| compound | symmetry | system | theory | result | experiment |
|---|---|---|---|---|---|
| orthorhombic gadolinium scandium oxide | - | - | DFT-PBEsol | unit cell dimension a 5.716 angstrom; lattice parameter b 7.900 angstrom; c-axis lattice parameter 5.446 angstrom; density 6.758 g cm⁻³; average nearest-neighbor distance ⟨dNN⟩ 2.115 angstrom; minimum first-shell coordination distance d_min of Sc 2.074 angstrom | a = 5.742, b = 7.926, c = 5.482 Å (diffraction, on the paper's own axes), density 6.638 g/cm³ (perovskite, from unit-cell volume) |
| Ca₃SeC₃ | P6̄m2 | - | DFT-HSE06 | unit cell dimension a 4.079 angstrom; c-axis lattice parameter 9.241 angstrom; density 2.933 g cm⁻³; average nearest-neighbor distance ⟨dNN⟩ 2.124 angstrom; minimum first-shell coordination distance d_min of Se 2.965 angstrom; largest Se–ligand distance in the first coordination shell 2.965 angstrom | - |
| GeSiC₂ | P4̄m2 | under an applied pressure of 5 GPa | DFT-r2SCAN | unit cell dimension a 3.133 angstrom; c-axis lattice parameter 4.423 angstrom; density 4.772 g cm⁻³; average nearest-neighbor distance ⟨dNN⟩ 1.900 angstrom; minimum first-shell coordination distance d_min of Ge 1.954 angstrom; largest Ge–ligand distance in the first coordination shell 1.954 angstrom | - |
| sphalerite zinc monoselenide | - | -1.5% [111] uniaxial strain | DFT-r2SCAN | unit cell dimension a 5.651 angstrom; density 5.316 g cm⁻³; average nearest-neighbor distance ⟨dNN⟩ 2.437 angstrom; minimum first-shell coordination distance d_min of Zn 2.437 angstrom; largest Zn–ligand distance in the first coordination shell 2.450 angstrom; average lateral strain 0.367 % | unstrained ZnSe (F-43m): density 5.266 g/cm³; unstrained ZnSe (zinc blende, F-43m): a = 5.667 Å (300 K) |
| zincblende magnesium selenide | - | under an applied pressure of 1 GPa | DFT-r2SCAN | unit cell dimension a 5.901 angstrom; density 3.338 g cm⁻³; average nearest-neighbor distance ⟨dNN⟩ 2.555 angstrom; minimum first-shell coordination distance d_min of Mg 2.555 angstrom; largest Mg–ligand distance in the first coordination shell 2.555 angstrom; ΔV/V -1.889 % | MgSe (cubic) at ambient pressure: density 4.2 g/cm³ |
| Ga₃MgBa | I4̄m2 | - | DFT-r2SCAN | unit cell dimension a 4.539 angstrom; c-axis lattice parameter 11.48 angstrom; density 5.204 g cm⁻³; average nearest-neighbor distance ⟨dNN⟩ 2.845 angstrom | - |
| ZrTi2O | Cmmm | - | DFT-PBEsol | unit cell dimension a 4.608 angstrom; lattice parameter b 8.336 angstrom; c-axis lattice parameter 3.000 angstrom; density 5.848 g cm⁻³; average nearest-neighbor distance ⟨dNN⟩ 2.125 angstrom; average nearest-neighbor distance around Ti (CN = 2) 2.066 angstrom | - |
| molybdic oxide | Cc | - | DFT-PBEsol | unit cell dimension a 9.312 angstrom; lattice parameter b 5.372 angstrom; c-axis lattice parameter 5.441 angstrom; density 4.298 g cm⁻³; average nearest-neighbor distance ⟨dNN⟩ 1.761 angstrom; β angle of the conventional unit cell 125.2 deg | MoO3 (molybdite, orthorhombic, Pnma): density 4.692 g/cm³ (294 K) |
| tetragonal perovskite strontium hafnium oxide | - | - | DFT-r2SCAN | unit cell dimension a 5.743 angstrom; c-axis lattice parameter 8.294 angstrom; density 7.628 g cm⁻³; average nearest-neighbor distance ⟨dNN⟩ 2.183 angstrom; minimum first-shell coordination distance d_min of O 2.074 angstrom; largest O–ligand distance in the first coordination shell 2.077 angstrom | SrHfO3 (perovskite): density 7.74 g/cm³ (from unit-cell volume) |
| Zn₃Pd₃ScMg₅ | Imm2 | - | DFT-PBEsol | unit cell dimension a 4.546 angstrom; lattice parameter b 13.59 angstrom; c-axis lattice parameter 6.410 angstrom; density 5.718 g cm⁻³; average nearest-neighbor distance ⟨dNN⟩ 2.749 angstrom | - |
| CuNi₂Ru | P6̄m2 | - | DFT-r2SCAN | unit cell dimension a 2.576 angstrom; c-axis lattice parameter 8.104 angstrom; density 10.05 g cm⁻³; average nearest-neighbor distance ⟨dNN⟩ 2.510 angstrom; minimum first-shell coordination distance d_min of Ru 2.521 angstrom; largest Ru–ligand distance in the first coordination shell 2.576 angstrom | - |
| AlIn₃As₃Sb | Pmm2 | - | DFT-r2SCAN | unit cell dimension a 4.336 angstrom; lattice parameter b 8.623 angstrom; c-axis lattice parameter 6.117 angstrom; density 5.212 g cm⁻³; average nearest-neighbor distance ⟨dNN⟩ 2.578 angstrom | - |
| rhombohedral potassium metaniobate | R3m | - | DFT-r2SCAN | unit cell dimension a 5.680 angstrom; c-axis lattice parameter 6.985 angstrom; density 4.595 g cm⁻³; average nearest-neighbor distance ⟨dNN⟩ 2.066 angstrom; minimum first-shell coordination distance d_min of Nb 1.892 angstrom; largest Nb–ligand distance in the first coordination shell 2.143 angstrom | KNbO3 (orthorhombic, Amm2): density 4.617 g/cm³ |
| CoZn₂MnSe₄ | P4̄2m | +1.5% [001] uniaxial strain | DFT-HSE06 | unit cell dimension a 5.778 angstrom; c-axis lattice parameter 5.870 angstrom; density 4.750 g cm⁻³; average nearest-neighbor distance ⟨dNN⟩ 2.525 angstrom; minimum first-shell coordination distance d_min of Se 2.520 angstrom; largest Se–ligand distance in the first coordination shell 2.544 angstrom | - |
| zinc-blende ZnTe | - | +0.5% [111] uniaxial strain | DFT-r2SCAN | unit cell dimension a 6.120 angstrom; density 5.593 g cm⁻³; average nearest-neighbor distance ⟨dNN⟩ 2.649 angstrom; minimum first-shell coordination distance d_min of Te 2.649 angstrom; largest Te–ligand distance in the first coordination shell 2.654 angstrom; average lateral strain -0.111 % | unstrained ZnTe (F-43m): density 5.64 g/cm³ (300 K); unstrained ZnTe (zincblende, F-43m): a = 6.104 Å (298 K) |
| TaNb₃AsBi₃ | Pmm2 | -2.4% [010] uniaxial strain | DFT-r2SCAN | unit cell dimension a 3.728 angstrom; lattice parameter b 3.635 angstrom; c-axis lattice parameter 12.74 angstrom; density 11.18 g cm⁻³; average nearest-neighbor distance ⟨dNN⟩ 2.776 angstrom; minimum first-shell coordination distance d_min of Ta 2.844 angstrom | - |
| AlB2-type scandium diboride | - | - | DFT-PBEsol | unit cell dimension a 3.127 angstrom; c-axis lattice parameter 3.483 angstrom; density 3.749 g cm⁻³; average nearest-neighbor distance ⟨dNN⟩ 2.039 angstrom | a = 3.146, c = 3.518 Å (hexagonal), density 3.67 g/cm³ (AlB2 type, 298 K) |
| SnHgCuAgTe₄ | I4̄ | - | DFT-r2SCAN | unit cell dimension a 6.404 angstrom; c-axis lattice parameter 12.50 angstrom; density 6.484 g cm⁻³; average nearest-neighbor distance ⟨dNN⟩ 2.662 angstrom; minimum first-shell coordination distance d_min of Ag 2.780 angstrom; largest Ag–ligand distance in the first coordination shell 2.780 angstrom | - |
| Ba3Sr3As2PBr3 | Cm | - | DFT-r2SCAN | unit cell dimension a 8.030 angstrom; lattice parameter b 13.91 angstrom; c-axis lattice parameter 8.108 angstrom; density 4.256 g cm⁻³; average nearest-neighbor distance ⟨dNN⟩ 3.167 angstrom; β angle of the conventional unit cell 109.3 deg | - |
| Ag₂PtNiO₄ | P2/m | +1.5% [010] uniaxial strain | DFT-HSE06 | unit cell dimension a 6.171 angstrom; lattice parameter b 2.975 angstrom; c-axis lattice parameter 6.339 angstrom; density 8.555 g cm⁻³; average nearest-neighbor distance ⟨dNN⟩ 1.999 angstrom; minimum first-shell coordination distance d_min of Ni 1.903 angstrom | - |
| KBO2 | I-42d | - | DFT-r2SCAN | unit cell dimension a 4.853 angstrom; c-axis lattice parameter 6.796 angstrom; density 3.400 g cm⁻³; average nearest-neighbor distance ⟨dNN⟩ 1.789 angstrom; average nearest-neighbor distance around K (CN = 26) 3.011 angstrom | KBO2 (R-3c): density 2.3 g/cm³ (298 K) |
| NiFe₂Ta | P4/mmm | under an applied pressure of 2.5 GPa | DFT-r2SCAN | unit cell dimension a 3.636 angstrom; c-axis lattice parameter 3.721 angstrom; density 11.86 g cm⁻³; average nearest-neighbor distance ⟨dNN⟩ 2.571 angstrom; mean bond length between the Ta site and its 12 nearest neighbours 2.591 angstrom | - |
| hcp Cd | P63/mmc | at 1.5 GPa | DFT-r2SCAN | unit cell dimension a 2.943 angstrom; c-axis lattice parameter 5.701 angstrom; density 8.729 g cm⁻³; average nearest-neighbor distance ⟨dNN⟩ 2.943 angstrom; minimum first-shell coordination distance d_min of Cd 2.943 angstrom; largest Cd–ligand distance in the first coordination shell 3.319 angstrom | Cd (hcp, P63/mmc) at ambient pressure: a = 2.979, c = 5.616 Å (polycrystal, 298 K, powder x-ray diffraction); Cd (hexagonal, P63/mmc) at ambient pressure: density 8.65 g/cm³ (298 K) |
| Sn₃Ge₂SiN₈ | R3m | - | DFT-r2SCAN | unit cell dimension a 6.057 angstrom; c-axis lattice parameter 14.80 angstrom; density 6.795 g cm⁻³; average nearest-neighbor distance ⟨dNN⟩ 1.929 angstrom; minimum first-shell coordination distance d_min of N 1.783 angstrom; largest N–ligand distance in the first coordination shell 2.143 angstrom | - |